DFT-PBEsol run on SrB₂O₄ (strontium metaborate) (Cccm), at the lattice parameters of CaB₂O₄ finished: lowest optical phonon at the zone centre (negative if imaginary) = -42.12 cm⁻¹, mean electronic relative permittivity = 3.050, long-wavelength refractive index (mean over directions) = 1.746; vs experimental value: unstrained SrB2O4 (Pbcn): refractive index 1.65 (powder, at 589 nm, middle principal value, grain immersion)
DFT-r2SCAN run on HfCoCuAl (Pmm2) finished: calculated band gap = 0.0 eV
DFT-HSE06 run on In₃Ir₂Ag (P4/mmm), at the lattice parameters of Cd₃Ir₂Ag finished: calculated band gap = 0.0 eV
SevenNet-l3i5+D3(BJ) (machine-learned potential) run on Tl₄H₄Te₃Se (P1) finished: bulk modulus = 18 GPa
PET-OMat-S (machine-learned potential) run on TlAsF₆ (thallium(I) hexafluoroarsenate) (R3̄), (112̄0) in-plane biaxial strain of +3% finished: volume = 17 Å³ per atom
DFT-r2SCAN run on WHfTiO₆ (P312) finished: volume = 11 Å³ per atom
DFT-PBEsol run on BaCa₂As₂ (P3̄m1) finished: shear modulus (Hill average) = 21.40 GPa, Young's modulus (Hill average) = 54.20 GPa, elastic constant C11 = 67.41 GPa, elastic constant C12 = 31.10 GPa, elastic constant C13 = 26.76 GPa
DFT-r2SCAN run on Fr2Cs6Te3Se (Fmm2) finished: calculated band gap = 2.0 eV
PET-OMat-S (machine-learned potential) run on BaZnGa (C2/m) finished: volume = 27 Å³ per atom
DFT-PBEsol run on Mg₄LaY (F4̄3m), (110) in-plane biaxial strain of -4.5% (remark: without LO-TO splitting) finished: highest zone-center phonon = 356 cm⁻¹
DFT-r2SCAN run on KNa2BiBr6 (R3), +1.6% biaxial strain in the (0001) plane finished: energy relative to the unstrained cell = 1.299 meV/atom, mean in-plane stress, positive in tension = 0.380 GPa
DFT-r2SCAN run on Sr₅MgS₆ (C2/m), -1.2% [010] uniaxial strain finished: energy relative to the unstrained cell = 0.935 meV/atom, uniaxial stress, positive in tension = -0.970 GPa
N12 run on Al₂NP (R3m) (remark: without LO-TO splitting) finished: highest zone-center phonon = 658 cm⁻¹
DFT-PBEsol run on CdGa4As4Te (R3m) finished: lowest optical phonon at the zone centre (negative if imaginary) = 25.00 cm⁻¹
rVV10 run on BiSb3Te6 (Cm) finished: highest zone-centre vibration of the computed cell = 154.6 cm⁻¹, energy of mixing from Bi2Te3 and Sb2Te3 in the R3m structure = 0.859 meV/atom
DFT-PBEsol run on Al₂H₅F (C2) finished: shear modulus (Hill average) = 42.83 GPa, Young's modulus (Hill average) = 89.96 GPa, highest zone-centre vibration of the computed cell = 1953 cm⁻¹, energy of mixing from AlH3 and AlF3 in the R-3c structure = 28.02 meV/atom, Poisson's ratio (Hill average) = 0.050, longitudinal speed of sound in a polycrystal = 6.994 km/s
rSCAN run on In2NAs (P3m1), +3% biaxial strain in the (10-10) plane, other dimensions held finished: density of states within about 0.2 eV of the Fermi level = 0.182 states/eV per atom, mean Fermi velocity = 3.707 10⁵ m/s
WC run on Hf₂ScN (P6₃/mmc) finished: density of states within about 0.2 eV of the Fermi level = 1.031 states/eV per atom
DFT-HSE06 run on Ni₂Ag₂SnSb (P4mm) finished: calculated band gap = 0.0 eV
vdW-DF2 run on CSe₂ (carbon diselenide) (Pa3̄) finished: volume = 33 Å³ per atom
r2SCAN+SOC run on Ta2V4N3 (C2/m) finished: density of states within about 0.4 eV of the Fermi level = 0.562 states/eV per atom
OFR2 run on ZrHf3C4 (Pmmm) finished: volume = 12 Å³ per atom
DFT-PBEsol run on Lu₃TaO₇ (C222₁), at the lattice parameters of La₃TaO₇ (remark: without LO-TO splitting) finished: highest zone-center phonon = 773 cm⁻¹
optB88-vdW run on LuBr2Cl (P1) finished: formation energy = -2.3 eV per atom
optB88-vdW run on WMoSe₄ (Cm) finished: volume = 22 Å³ per atom
HSE03 run on ZrTiRh (P4/nmm) (remark: without LO-TO splitting) finished: highest zone-center phonon = 323 cm⁻¹
DFT-r2SCAN run on BaSrLuAsO₆ (F4̄3m) finished: volume = 13 Å³ per atom
DFT (LDA) run on K2MgBrClI2 (Immm) finished: formation energy = -1.8 eV per atom
DFT-PBEsol run on rocksalt carborundum (Fm3̄m) finished: density of states within about 0.2 eV of the Fermi level = 0.149 states/eV per atom, energy relative to the P63mc structure = 655.4 meV/atom
optB86b-vdW run on ZnNiP (P4/nmm) finished: formation energy = -0.3 eV per atom
DFT-r2SCAN run on W₂RuPt₃Ni₂ (Fmmm) finished: calculated band gap = 0.0 eV
PET-MAD-S 1.6 (machine-learned potential) run on SrCaBr₂ (R3̄m) finished: elastic constant C44 = 8.85 GPa, Poisson's ratio (Hill average) = 0.303, longitudinal speed of sound in a polycrystal = 2.904 km/s, transverse speed of sound in a polycrystal = 1.544 km/s, elastic Debye temperature = 149.5 K